Task: estimate the r²SCAN+D3(BJ) result for PbBa₂O₄ (space group #55).
Answer: calculated E_g 1.64 eV
Experimentally, PbBa2O4 (tetragonal, I4/mmm) has a band gap of 1.7 eV (powder).